DFT (r2SCAN) run on SiGe7 (Cm) finished: a-axis lattice constant = 14.82 Å, length of lattice vector b = 3.971 Å, lattice parameter c = 6.879 Å, ρ_calc = 4.969 g/cc, average distance from each atom to its closest neighbor = 2.427 Å, β angle of the conventional unit cell = 117.6 °
DFT-PBE run on In2GaAsSb2 (P3m1) (remark: doubtful: the k-mesh, or the interpolation on it, may be too coarse) finished: Voigt–Reuss–Hill shear modulus = 17.18 GPa, VRH Young's modulus = 45.40 GPa, c11 = 64.02 GPa, c12 = 39.62 GPa, Poisson's ratio (Hill) = 0.321, empirically estimated Vickers hardness = 2.595 GPa
DFT (r2SCAN) run on Cu5Al3 (P-6m2) finished: average DOS within approximately ±0.2 eV of the Fermi level = 0.239 states/eV per atom
GLLB-SC run on Ga5P2As3 (Cm) finished: theoretical band gap = 1.74 eV; vs expt.: GaAs0.6P0.4 (alloy, F-43m): band gap 1.91 eV (300 K)